DFT results

1. Ca2HFBr2 in P-4m2: PBEsol (remark: doubtful: it relaxed to a cell whose proportions differ from the given one's by over 8%) electron effective mass m* 0.58 m_0
2. rock-salt TaC in Fm-3m: LAK V/N 11.3 Å3/atom [observed: volume = 11.04 Å³/atom (diffraction)]
3. La2CoAg in P21/m, -1.5% uniaxial strain along [010]: PET-OMat-S (machine-learned potential) (remark: doubtful: it relaxed to a cell whose proportions differ from the given one's by over 8%) strain-induced change in total energy 0.314 meV/atom, uniaxial tensile stress (negative in compression) -0.274 GPa
4. Hf3Te2 in I4/mmm, +2.25% uniaxial strain along [100]: r²SCAN DOS near EF (about ±0.2 eV) 0.400 states/eV per atom
5. AgBi2S3F in P21/m: B3PW91 calculated bandgap 1.60 eV
6. NaLiZnTe2 in P3m1: HSE06 calculated minimum direct energy gap 1.771 eV, mh* (harmonic average over directions) 0.446 m_0
7. NaAgC2N2 in R-3m: PET-MAD-S 1.6 (machine-learned potential) V/N 17.1 Å3/atom [observed: NaAgC2N2 (C2/c): volume = 17.61 Å³/atom (diffraction)]
8. Li5PO in P4/mmm: PBEsol+D3(BJ) calculated minimum direct energy gap 1.154 eV